r2SCAN predicts that Y2NiO4 (space group I4/mmm) has a heat of formation of -2.90 eV/atom.
r2SCAN+rVV10 predicts that ScPd2Sb (space group Fm-3m) has a magnetic moment per atom of 0.00 μB/atom.
r2SCAN predicts that Cs2PbMo2O8 (space group P-3m1) has a heat of formation of -2.08 eV/atom.
r2SCAN+U predicts that Lu3Ga3Cr2O12 (space group Ia-3d) has an atomic volume of 11.3 Å3/atom.
r2SCAN+rVV10 gives ordered RbI1.5Br1.5 (space group P21/m) a shear modulus of 7 GPa and an elastic modulus of 17 GPa.
HSEsol gives Rb2InBr5 (space group I4mm) a magnetic moment per atom of 0.00 μB/atom.
Experimentally, CdI2 (P63mc) has a band gap of 3.47 eV (an indirect gap, at an unstated temperature, from the absorption edge). HSE06 predicts that 4H-CdI2 has a theoretical E_g of 3.20 eV.
r2SCAN predicts that NaAg2AlF6 (space group Fm-3m) has a magnetic moment per atom of 0.00 μB/atom.
PBE+U gives Mg3Ni4O8 (space group R-3m) a magnetic moment per atom of 0.00 μB/atom.
r2SCAN+rVV10 gives (As4S4)(NH3)2 (space group C2) an atomic volume of 18.1 Å3/atom.
r2SCAN+U gives CoAuO2 (space group P63/mmc) a theoretical E_g of 0.70 eV.
r2SCAN+rVV10 gives Ca5Mn3O8 (space group F222) a heat of formation of -2.74 eV/atom.
r2SCAN+rVV10 gives CsCrF4 (space group P-62m) a heat of formation of -3.19 eV/atom.
PBE gives Na2LiTaO4 (space group P2/c) a theoretical E_g of 4.68 eV.
HSE06 gives KTh2Se6 (space group Immm) a heat of formation of -1.64 eV/atom.
PBE gives CoAl (space group P213) an atomic volume of 12.1 Å3/atom.
As measured, Y2NCl3 (C2/m) has a volume of 21.86 Å³/atom (diffraction). HSE06 gives Y2NCl3 (space group C2/c) an atomic volume of 21.9 Å3/atom.
PBE gives Cu3Co4O12 (space group Im-3) an atomic volume of 9.4 Å3/atom.
r2SCAN predicts that LaCeIr4 (space group R-3m) has a maximum magnetic moment on an individual atom of 0.71 Bohr magnetons, a μ_0M of 0.07 T, a magnitude of the spin polarization at the Fermi level of 54 % and an energetic preference for ferromagnetism over the lowest-lying alternative ordering of 2 meV per magnetic atom.
Experiment gives TlF3 (Pnma) a volume of 12.25 Å³/atom (diffraction). r2SCAN+rVV10 predicts that TlF3 (space group I-4) has an atomic volume of 11.9 Å3/atom.
HSE06+D3 predicts that ZrOSe (space group P-3m1) has a magnetic moment per atom of 0.00 μB/atom.
r2SCAN predicts that TlNiMn2O6 (space group Immm) has a magnetic moment per atom of 0.60 μB/atom.
r2SCAN predicts that BaAl2SiTe6 (space group P1) has an atomic volume of 34.7 Å3/atom.
As measured, Sc2Se3 (Fddd) has a density of 4.55 g/cm³ (Sc2S3 type, orthorhombic, 298 K) and a cohesive energy of 4.91 eV per atom (heats of formation). r2SCAN+rVV10 predicts that Sc2Se3 (space group Fddd) has a crystal density of 4.55 g/cm3, an energy above the convex hull of competing phases of -99 meV per atom and a cohesion energy of 5.28 eV/atom.
r2SCAN+U predicts that Rb13Fe4O17 (space group P1) has a crystal density of 3.82 g/cm3 and an energy above the convex hull of competing phases of 31 meV per atom.
HSE06 predicts that Nb2Mo2O11 (space group C2/m) has a theoretical minimum vertical gap between the valence and conduction bands of 2.43 eV.
r2SCAN predicts that Cs2MgI2Br2 (space group I4/mmm) has a heat of formation of -1.76 eV/atom.
r2SCAN predicts that cubic perovskite PbVO3 has a heat of formation of -2.08 eV/atom.
r2SCAN+rVV10 gives Ag2S4O13 (space group C2) a crystal density of 3.35 g/cm3, an energy above the convex hull of competing phases of 43 meV per atom and a cohesion energy of 4.03 eV/atom.
Experimentally, MnS (Fm-3m) has a volume of 17.82 Å³/atom (diffraction). PBE gives α-MnS (space group Fm-3m) an atomic volume of 16.9 Å3/atom.
PBE gives Ta2SiO7 (space group P21) a magnetic moment per atom of 0.00 μB/atom.
PBE predicts that Cs5Ag2F8 (space group Immm) has a magnetic moment per atom of 0.07 μB/atom.